With PBEsol, we obtain for monoclinic In4SnO8 in C2/m (-1.6% uniaxial strain along [001]) (remark: doubtful) a static dielectric constant of 11. With PBEsol, we obtain for rhombohedral CsInBr2 in R-3m (+2.25% biaxial strain in the (0001) plane, other dimensions held) an energy difference ΔE with respect to the unstrained lattice of 4.239 meV per atom and an average of the two in-plane principal stresses (tension taken as positive) of 0.716 GPa. With MACE-MPA-0 (machine-learned potential), we obtain for monoclinic Rb2CaCd2Te4 in C2/m a cell volume per atom of 38 Å³ per atom. Calculations on orthorhombic InAl2P3 in Imm2 (+2.4% biaxial strain in the (001) plane) with WC yield a calculated Eg (direct) of 1.599 eV. Calculations on orthorhombic B4N2PAs in Pmm2 with r2SCAN yield a calculated Eg (direct) of 0.242 eV. With r2SCAN, we obtain for trigonal GePb2Te3 in P-3m1 a cell volume per atom of 32 Å³ per atom. Calculations on trigonal Mg2Cd2SSe3 in P3m1 (-1% biaxial strain in the (11-20) plane) with WC yield an energy difference ΔE with respect to the unstrained lattice of 1.192 meV per atom and an average of the two in-plane principal stresses (tension taken as positive) of -0.645 GPa. With HSE06, we obtain for tetragonal AlBP2 in P-4m2 (-1% uniaxial strain along [110]) a calculated bandgap of 1.3 eV. Calculations on rhombohedral CdHg3ZnTe5 in R3m with r2SCAN (remark: without LO-TO splitting) yield a top zone-centre optical mode of 178 1/cm. Calculations on orthorhombic SnSe in Pnma (+2.25% shear strain between [010] and [100]) with optB88-vdW yield an energy difference ΔE with respect to the unstrained lattice of 0.236 meV per atom and a shear stress of 0.126 GPa. Calculations on orthorhombic Zr3Ti3MnCo2Pd3 in Cmm2 with HSE06 yield a calculated bandgap of 0.0 eV. Calculations on Au5Li in P4/mmm with r2SCAN yield a ρ of 16.40 g/cm³, a ⟨dNN⟩ of 2.797 angstrom, a lattice parameter a of 2.858 angstrom, a unit cell dimension c of 12.30 angstrom and a Li-site bond length averaged over the 12 nearest neighbours of 2.776 angstrom. Calculations on monoclinic Al4N2PSb in Pm (+0.5% uniaxial strain along [001]) with HSE12 yield a density of states N(E) averaged over approximately EF ± 0.2 eV of 0.091 states/eV per atom. Calculations on monoclinic Cd3ZnS3Te in Pm (+1% biaxial strain in the (010) plane, other dimensions held) with MN15-L yield a calculated Eg (direct) of 1.152 eV. With PBEsol, we obtain for tetragonal ordered Ti1.5Hf0.5Cu in P4/mmm an incompressibility of 129 GPa. With AM05+SOC, we obtain for L12 TiCo3 in Pm-3m (+0.75% biaxial strain in the (001) plane) a density of states N(E) averaged over approximately EF ± 0.2 eV of 1.227 states/eV per atom, a highest spin magnetic moment among all atomic sites of 1.105 Bohr magnetons and a magnitude of the largest atomic orbital magnetic moment of 0.059 Bohr magnetons. Calculations on tetragonal KLiSe in P4/nmm (at 1.5 GPa) with PET-OMat-S+D3(BJ) (machine-learned potential) yield an average κL at 300 K of 5.691 W m⁻¹ K⁻¹, a phonon thermal conductivity perpendicular to the c-axis at 300 K of 6.776 W m⁻¹ K⁻¹, a c-axis phonon thermal conductivity κph at T = 300 K of 3.522 W m⁻¹ K⁻¹ and an average lattice thermal conductivity of the isotopically pure crystal at 300 K of 6.122 W m⁻¹ K⁻¹. With PBEsol, we obtain for orthorhombic YSc2InN4 in Cmmm (+0.5% biaxial strain in the (001) plane) a lowest zone-center optical phonon frequency (negative if imaginary) of 110.9 1/cm. With r2SCAN, we obtain for LaCoPoO6 in P312 (+4.5% biaxial strain in the (0001) plane, other dimensions held) (remark: doubtful) an orientationally averaged electronic relative permittivity εr,∞ of 6.537 and a n∞ (orientational average) of 2.557. With HSE12, we obtain for Pb2MnTeO6 in Fm-3m (remark: not the ground state) a cell volume per atom of 13 Å³ per atom. Calculations on tetragonal Ti2Ge in P4/nmm with PBEsol yield a (ρλ)_c of 27.03 10⁻¹⁶ Ω m². With r2SCAN, we obtain for rhombohedral Cd4ZnSTe4 in R3m (-1.5% biaxial strain in the (11-20) plane) (remark: without LO-TO splitting) a top zone-centre optical mode of 276 1/cm. Calculations on BaSrZnMoO6 in F-43m with PBEsol yield a calculated bandgap of 2.1 eV. Calculations on hexagonal FeSi in P6/mmm with HSE06 (remark: doubtful) yield a cell volume per atom of 14 Å³ per atom. Calculations on SnBeSeTe in P63mc with BEEF-vdW yield an incompressibility of 17 GPa. Calculations on orthorhombic CaCdZn2S4 in Amm2 (-0.75% uniaxial strain along [100]) with r2SCAN (remark: without LO-TO splitting) yield a top zone-centre optical mode of 325 1/cm. With r2SCAN, we obtain for trigonal GaAl2P2As in P3m1 (+0.75% biaxial strain in the (0001) plane) a lattice strain Δd/d0 of the (0001) planes of -0.362 %. Calculations on Hf2Ti2C in P-3m1 with LAK yield a calculated bandgap of 0.0 eV. Calculations on trigonal SrMg2Sb2 in P-3m1 with r2SCAN yield a ρ of 4.146 g/cm³, a ⟨dNN⟩ of 2.978 angstrom, a lattice parameter a of 4.725 angstrom, a unit cell dimension c of 7.869 angstrom and a Sb-site bond length averaged over the 4 nearest neighbours of 2.880 angstrom. When it is measured, the density is 4.2 g/cm³ (Al2CaSi2 type, X-ray density) and a = 4.7, c = 7.83 Å (diffraction). With PET-OMat-S (machine-learned potential), we obtain for tetragonal SiTe2 in I-42d a cell volume per atom of 36 Å³ per atom. Calculations on orthorhombic RhAuAg4 in Pmmm with SevenNet-0 (machine-learned potential) yield a G_Hill of 15.00 GPa, a modulus of elasticity (Hill average) of 42.87 GPa, a Poisson's ratio (Hill) of 0.429, an aggregate compressional wave velocity VP of 3.235 km s⁻¹, a polycrystalline shear wave velocity of 1.139 km s⁻¹ and a Debye temperature ΘD from the average sound velocity of 148.4 K. With LDA, we obtain for trigonal MgAgCl3 in P-31m a ΔEf of -1.6 eV/atom.